{"compound": "Ni3Pd3V2", "space_group": "Pmmm, no. 47", "system": "superlattice period 1 + 1", "method": "PBEsol", "density of states within about 0.4 eV of the Fermi level [states/eV per atom]": 0.916, "spin polarisation near the Fermi level [%]": 5.58, "largest spin moment on one atom [μB]": 0.301}
{"compound": "CrMoP2", "space_group": "P-6m2, no. 187", "system": "superlattice period 4 + 4", "method": "HSE06", "formation energy [eV per atom]": -0.38}
{"compound": "Ga2IrRu", "space_group": "Fm-3m, no. 225", "method": "r2SCAN", "lattice constant a [Å]": 6.014, "density [g/cm³]": 13.22, "mean distance to the nearest neighbour [Å]": 2.604, "mean distance from Ga to its 8 nearest neighbours [Å]": 2.604}
{"compound": "ordered Zr0.5Ti0.5Ir3", "space_group": "Fm-3m, no. 225", "system": "superlattice period 1 + 1", "method": "MACE-MPA-0 (machine-learned potential)", "shear modulus (Hill average) [GPa]": 165.9, "Young's modulus (Hill average) [GPa]": 417.8, "Poisson's ratio (Hill average)": 0.259, "longitudinal speed of sound in a polycrystal [km/s]": 5.388, "transverse speed of sound in a polycrystal [km/s]": 3.073, "elastic Debye temperature [K]": 409.8}
{"compound": "HfInNZr", "space_group": "P2/c, no. 13", "system": "superlattice period 2 + 2", "method": "MS0", "density of states within about 0.4 eV of the Fermi level [states/eV per atom]": 0.382}
{"compound": "Pd2CuNiIn4Bi2", "space_group": "P3m1", "system": "2 + 2 superlattice", "method": "r2SCAN", "volume [Å³ per atom]": 21.2}
{"compound": "NZr3", "space_group": "R-3c, no. 167", "method": "r2SCAN", "calculated band gap [eV]": 0.00}
{"compound": "HfSc2Tl", "space_group": "P4/mmm, no. 123", "method": "TPSS", "remark": "doubtful: it includes the strain energy of another functional's geometry", "formation energy [eV per atom]": -0.15}
{"compound": "AgCu2", "space_group": "Cmcm, no. 63", "method": "HISS", "calculated band gap [eV]": 0.00}
{"compound": "CaMg2Sb2", "space_group": "I4/mmm, no. 139", "method": "SG4", "reflectance at 589 nm [%]": 49.26, "refractive index at 589 nm": 4.546, "extinction coefficient at 589 nm": 2.253, "refractive index at 193 nm": 0.609, "extinction coefficient at 193 nm": 2.098}
{"compound": "SrZnIn2Sn", "space_group": "I4mm", "method": "GAM", "remark": "doubtful: it includes the strain energy of another functional's geometry", "formation energy [eV per atom]": 0.03}
{"compound": "MoTaO4", "space_group": "P2/m", "method": "rev-vdW-DF2", "magnetic moment [μB per atom]": 0.50}
{"compound": "CoZn3", "space_group": "I4/mmm, no. 139", "method": "PBEsol+DMFT", "largest lasting moment of a d shell in the paramagnet [μB]": 0.378, "largest instantaneous moment of a d shell [μB]": 1.329, "mass enhancement of the quasiparticles": 1.611}
{"compound": "CoGeMn", "space_group": "P6_3/mmc, no. 194", "method": "LDA", "calculated band gap [eV]": 0.00}
{"compound": "Zr2Sn2S5Se2Te", "space_group": "P3m1", "system": "4 + 4 superlattice", "method": "r2SCAN+D3(BJ)", "formation energy [eV per atom]": -1.07}
{"compound": "Ni6SbSn", "space_group": "P-6m2, no. 187", "system": "superlattice period 1 + 1", "method": "PET-OMat-S (machine-learned potential)", "bulk modulus [GPa]": 168}
{"compound": "ordered Hf0.5Zr0.5NiSiGe", "space_group": "Pmm2, no. 25", "system": "superlattice period 1 + 1", "method": "r2SCAN", "volume [Å³ per atom]": 15.5}
{"compound": "CdSe2Te", "space_group": "C2/m, no. 12", "method": "rVV10", "density of states within about 0.4 eV of the Fermi level [states/eV per atom]": 0.200}
{"compound": "Ag2SSiTe2", "space_group": "Cmc2_1, no. 36", "method": "r2SCAN", "formation energy [eV per atom]": -0.18}
{"compound": "4H-Se2Sn", "method": "GLLB-SC", "electron effective mass [electron masses]": 0.34, "expt.": "Se2Sn (trigonal, P-3m1): electron mass = 2.9 m_e (density-of-states)"}
{"compound": "BiCoGa2La", "space_group": "P4/mmm, no. 123", "method": "r2SCAN", "elastic constant C33 [GPa]": 118.5, "elastic constant C44 [GPa]": 21.18, "Poisson's ratio (Hill average)": 0.316, "longitudinal speed of sound in a polycrystal [km/s]": 3.749, "transverse speed of sound in a polycrystal [km/s]": 1.944, "elastic Debye temperature [K]": 229.0}
{"compound": "Hf2InMg", "space_group": "P4/mmm, no. 123", "method": "PBEsol", "volume [Å³ per atom]": 20.7}
{"compound": "FeLaO3", "space_group": "Pm-3m, no. 221", "method": "MACE-MPA-0 (machine-learned potential)", "volume [Å³ per atom]": 12.3, "expt.": "FeLaO3 (Pnma): volume = 12.11 Å³/atom (diffraction)"}
{"compound": "O4VW", "space_group": "P2_1/m, no. 11", "system": "superlattice period 4 + 4", "method": "PBEsol", "magnetic moment [μB per atom]": 0.20}
{"compound": "ordered NbAs0.5P0.5", "space_group": "Cm, no. 8", "method": "PET-MAD-S 1.6 (machine-learned potential)", "shear modulus (Hill average) [GPa]": 95.54, "Young's modulus (Hill average) [GPa]": 239.4, "Poisson's ratio (Hill average)": 0.253, "longitudinal speed of sound in a polycrystal [km/s]": 6.323, "transverse speed of sound in a polycrystal [km/s]": 3.636, "elastic Debye temperature [K]": 469.8}
{"compound": "TmCd3", "space_group": "Pm-3m", "method": "WC", "density of states within about 0.4 eV of the Fermi level [states/eV per atom]": 2.875, "spin polarisation near the Fermi level [%]": -79.00, "largest spin moment on one atom [μB]": 1.273}
{"compound": "Cu5Sn", "space_group": "R32, no. 155", "method": "r2SCAN", "formation energy [eV per atom]": 0.05}
{"compound": "HfZrNi2Ge4", "space_group": "P4mm", "method": "r2SCAN", "volume [Å³ per atom]": 16.0}
{"compound": "Hf3PdPtZr3", "space_group": "R3, no. 146", "system": "superlattice period 1 + 1", "method": "r2SCAN", "density of states within about 0.4 eV of the Fermi level [states/eV per atom]": 1.031}
{"compound": "GdVO4", "space_group": "I41/amd", "method": "optB88-vdW+U+SOC", "calculated band gap [eV]": 3.28}
{"compound": "L12 Ir3Ti", "space_group": "Pm-3m, no. 221", "method": "r2SCAN", "density of states within about 0.4 eV of the Fermi level [states/eV per atom]": 0.687}
{"compound": "CoMo2Ni", "space_group": "I4/mmm, no. 139", "method": "LDA (VWN)", "calculated band gap [eV]": 0.00}